| crystal | space group | case | functional | remark | volume [Å³/atom] | experiment |
|---|---|---|---|---|---|---|
| triclinic Sr2Se3 | P-1 | - | DFT (PBEsol) | - | 29 | - |
| rhombohedral Ca4Ag3Ge | R-3m | under uniaxial strain of -1.6% in the [11-20] direction | DFT (PBEsol) | - | 24 | - |
| α-N | Pa-3 | relaxed from Pa-3 | PET-MAD-S 1.6+D3(BJ) (machine-learned potential) | - | 22 | - |
| In5Te6 | C2/m | - | hybrid DFT (HSE06) | - | 31 | - |
| MgLa2SnO6 | R-3 | - | SevenNet-l3i5 (machine-learned potential) | - | 13 | - |
| tetragonal Ni8B3C | P422 | (110) biaxial strain, ε = +1.2% | DFT (r2SCAN) | - | 9 | - |
| orthorhombic Al2TiN3 | Cmmm | - | r2SCAN-L | - | 9 | - |
| monoclinic Sr12Si3GeO4 | Pm | under uniaxial strain of +1.5% in the [001] direction | PET-OMat-S (machine-learned potential) | - | 26 | - |
| triclinic CuWO4 | P-1 | +3% uniaxial strain along [001] | PET-OMAD-S (machine-learned potential) | - | 11 | unstrained CuWO4 (P-1): volume = 11.02 Å³/atom (diffraction) |
| orthorhombic Sb3SeS | Cmcm | - | rev-vdW-DF2 | - | 27 | - |
| trigonal Ga3AlSe3S | P3m1 | P = 3 GPa | PBEsol+D3(BJ) | - | 21 | - |
| tetragonal WIn2OF5 | I4mm | P = 12 GPa | DFT (r2SCAN) | - | 14 | - |
| cubic Rb2AgRhCl6 | Fm-3m | - | DFT (r2SCAN) | - | 25 | - |
| δ-TaN | Fm-3m | P = 7.5 GPa | DFT (PBEsol) | - | 10 | TaN (P6/mmm) at ambient pressure: volume = 11.31 Å³/atom (diffraction) |
| tetragonal GeBr4 | I-42m | P = 4.5 GPa | r2SCAN+D3(BJ) | - | 27 | GeBr4 (P21/c) at ambient pressure: volume = 34.68 Å³/atom (93 K, diffraction) |
| post-perovskite MgSiO3 | - | under uniaxial strain of +2.4% in the [100] direction | CHGNet 0.3.0 (machine-learned potential) | - | 8 | unstrained MgSiO3 (Pbca): volume = 10.42 Å³/atom (diffraction) |
| monoclinic Cu2SiS3 | - | (001) biaxial strain, ε = -1.5% | PET-OMat-S+D3(BJ) (machine-learned potential) | - | 17 | - |
| tetragonal PtNi8 | I4/mmm | spin-unpolarized | r2SCAN+rVV10 | - | 11 | - |
| tetragonal CdCN2 | I-42d | - | DFT (PBEsol) | - | 17 | CdCN2 (R-3m): volume = 13.10 Å³/atom (diffraction) |
| Ta3Mo5 | Imm2 | - | MACE-MPA-0 (machine-learned potential) | - | 17 | - |
| Sc5Bi4S | Immm | - | DFT (PBEsol) | - | 24 | - |
| rhombohedral Ni5InSn2 | R3m | P = 2 GPa | SevenNet-0 (machine-learned potential) | - | 15 | - |
| In3GaN4 | I-42m | - | DFT (r2SCAN) | - | 14 | - |
| tetragonal Cd4SnS3Se2 | I4/mmm | P = 1 GPa | DFT (PBEsol) | - | 21 | - |
| Zn2AuAl | P4/mmm | - | DFT (LDA) | - | 15 | - |
| hexagonal Zr3Pd2NiAl3 | P-62m | under uniaxial strain of -0.5% in the [11-20] direction | SevenNet-0 (machine-learned potential) | doubtful: it relaxed to a cell whose proportions differ from the given one's by over 8% | 17 | - |
| NaReO4 | I41/amd | - | DFT (PBEsol) | - | 17 | - |
| Sn3CdS4 | Pm-3m | -2.4% biaxial strain in the (001) plane | DFT (PBEsol) | - | 22 | - |
| tetragonal Lu3PdNi2 | P4/mmm | (100) biaxial strain, ε = +2% | hybrid DFT (HSE06) | - | 19 | - |
| rhombohedral Mo2V2C3 | R3m | P = 4 GPa | PET-OMAD-S (machine-learned potential) | - | 10 | - |
| orthorhombic HfRh5 | Cmmm | P = 6 GPa | PET-OMAD-S (machine-learned potential) | - | 14 | - |
| Tl2TaSBr5 | I4mm | - | DFT (r2SCAN) | - | 31 | - |